rVV10 run on MnAsS4 (C2/m, no. 12) finished: total magnetic moment per atom = 0.36 μB/atom
r²SCAN run on Pb2BO3Br (P321, no. 150) finished: static ε_r = 12.1
HSE run on Ca3GaO (Pm-3m), -0.8% biaxial strain in the (001) plane (remark: doubtful: the k-mesh, or the interpolation on it, may be too coarse) finished: average volume per atom = 21.8 Å3/atom
HSE run on SrTe (P63/mmc, no. 194) finished: computed band gap E_g = 2.63 eV [lab value: SrTe (Fm-3m): smallest direct gap = 3.6 eV (optical spectroscopy)]
HSE03 run on Nb2Fe3Co (R-3m) finished: computed band gap E_g = 0.00 eV
optB86b-vdW run on V5Si (Cmmm, no. 65) finished: density of states N(E) averaged over approximately E_F ± 0.2 eV = 0.999 states/eV per atom
r²SCAN run on C15 TaV2 (Fd-3m) finished: cell parameter a = 7.101 Å, density = 10.49 g/cm³, average nearest-neighbor distance = 2.655 Å [lab value: a = 7.16 Å (diffraction)]
GGA-PBEsol run on CsCl2 (I4/mmm, no. 139), -1.5% strain along the [100] axis, no transverse cell relaxation finished: lowest optical-branch frequency at the BZ center (negative for an imaginary mode) = 20.46 cm^-1, direction-averaged optical dielectric constant = 3.260, long-wavelength refractive index n_∞ averaged over polarisation directions = 1.806
HSE06+D3(BJ) run on AuSH (P-1, no. 2) finished: average volume per atom = 18.0 Å3/atom
optB88-vdW run on CsPd2H (Fd-3m, no. 227) finished: VRH shear modulus G = 18.20 GPa, Young's modulus (Voigt–Reuss–Hill average) = 49.47 GPa, elastic constant C11 = 76.76 GPa, elastic constant C12 = 49.40 GPa, elastic constant C44 = 22.03 GPa
r2SCAN+D4 run on ordered MgAl0.5Ga1.5O4 (R-3m, no. 166), +4.5% [11-20]/[1-100] shear strain finished: direction-averaged optical dielectric constant = 3.305, long-wavelength refractive index n_∞ averaged over polarisation directions = 1.818
r²SCAN run on InGa2BN4 (R3m) finished: density = 6.046 g/cm³, average nearest-neighbor distance = 1.820 Å, cell parameter a = 3.136 Å, length of lattice vector c = 31.06 Å, mean B-site bond distance (CN = 4) = 1.785 Å
r²SCAN run on CoPt2Cu3 (Cmcm) (remark: doubtful) finished: enthalpy of formation = -0.06 eV atom⁻¹
r²SCAN run on LuHTeSe (Pm, no. 6) finished: m_e* = 0.72 m₀
GGA-PBEsol run on Ge2Si (I-4m2) finished: computed band gap E_g = 0.43 eV
HSE run on CaPd3Ge (P4mm, no. 99) finished: density of states N(E) averaged over approximately E_F ± 0.2 eV = 0.216 states/eV per atom
PET-OMat-S (machine-learned potential) run on ordered Ta0.5Nb0.5Au5 (C2/m, no. 12) finished: enthalpy of formation = 0.03 eV atom⁻¹
vdW-DF3-opt1 run on NbZr2S3Te3 (Cm) finished: average volume per atom = 24.7 Å3/atom
r2SCAN+rVV10 run on SnPbGe2Te6 (P312) finished: cell parameter a = 7.232 Å, length of lattice vector c = 7.369 Å, density = 6.153 g/cm³, average nearest-neighbor distance = 2.659 Å, shortest Te–neighbor distance in the first coordination shell = 2.582 Å, maximum distance from Te to its first-shell neighbors = 2.582 Å
GGA-PBEsol run on Sr2GeO4 (Ama2), -1% biaxial strain in the (010) plane finished: static ε_r = 12.8
SOGGA run on Tl2ZrCl4I2 (C2/m, no. 12) finished: m_e* = 1.64 m₀
r²SCAN run on LaScAl2 (Fm-3m, no. 225) finished: average volume per atom = 23.3 Å3/atom
MACE-MPA-0 (machine-learned potential) run on wolframite-type NiMoO4 (remark: not the ground state) finished: lowest optical-branch frequency at the BZ center (negative for an imaginary mode) = 96.18 cm^-1
LDA run on Mg10GdY (C2/m, no. 12) finished: total magnetic moment per atom = 0.61 μB/atom